rock-salt zirconium nitride (Fm-3m, cubic), +3% biaxial strain in the (111) plane; PBEsol; density of states within about 0.2 eV of the Fermi level: 0.324 states/eV per atom; mean Fermi velocity: 10.04 10⁵ m/s; Drude plasma energy (mean over directions): 8.536 eV; Drude plasma energy (in the basal plane): 8.471 eV; Drude plasma energy (along c): 8.664 eV; resistivity times mean free path, ρλ (mean over directions): 6.986 10⁻¹⁶ Ω m² [observed: ZrN (Fm-3m): plasma energy 8.08 eV (film, Drude-Lorentz fit to a published dielectric function), plasma energy 8.07 eV (at room temperature, by spectroscopic ellipsometry, on an epitaxial film)]
GeSi7C2 (R3m), -3% biaxial strain in the (0001) plane; HSE06; density of states within about 0.2 eV of the Fermi level: 0.089 states/eV per atom; energy relative to the unstrained cell: 21.90 meV/atom; mean in-plane stress, positive in tension: -6.790 GPa
tetragonal Ta3ZrW2 (P4/mmm, tetragonal), +2% uniaxial strain along [001]; r²SCAN+SOC; density of states within about 0.2 eV of the Fermi level: 0.906 states/eV per atom; energy relative to the unstrained cell: 3.885 meV/atom; uniaxial stress, positive in tension: 3.521 GPa
SrMg2Lu (P4/mmm); r2SCAN; density of states within about 0.2 eV of the Fermi level: 0.925 states/eV per atom; Drude plasma energy (mean over directions): 4.023 eV; Drude plasma energy (in the basal plane): 4.427 eV; Drude plasma energy (along c): 3.059 eV; resistivity times mean free path, ρλ (mean over directions): 14.31 10⁻¹⁶ Ω m²; resistivity times mean free path, ρλ (in the basal plane): 12.02 10⁻¹⁶ Ω m²
tetragonal Ti3Mn2Pd (P4/mmm, tetragonal), on the lattice of Hf3Mn2Pd; BLYP; density of states within about 0.2 eV of the Fermi level: 0.580 states/eV per atom
tetragonal Ti2Co (I4/mmm, tetragonal), at 4 GPa; PBEsol; density of states within about 0.2 eV of the Fermi level: 0.860 states/eV per atom; mean Fermi velocity: 2.768 10⁵ m/s; spin polarisation near the Fermi level: 5.04 %; largest spin moment on one atom: 0.222 μB
LaEuPo2 (P4/mmm), +1.5% shear strain between [001] and [100]; HSE06; density of states within about 0.2 eV of the Fermi level: 0.336 states/eV per atom; spin polarisation near the Fermi level: 3.01 %; largest spin moment on one atom: 6.996 μB; energy relative to the unstrained cell: 0.342 meV/atom; shear stress: 0.196 GPa
trigonal Zr2S2SeTe (P3m1, trigonal), +1.5% biaxial strain in the (0001) plane; rVV10; density of states within about 0.2 eV of the Fermi level: 0.286 states/eV per atom; energy relative to the unstrained cell: 3.690 meV/atom; mean in-plane stress, positive in tension: 1.486 GPa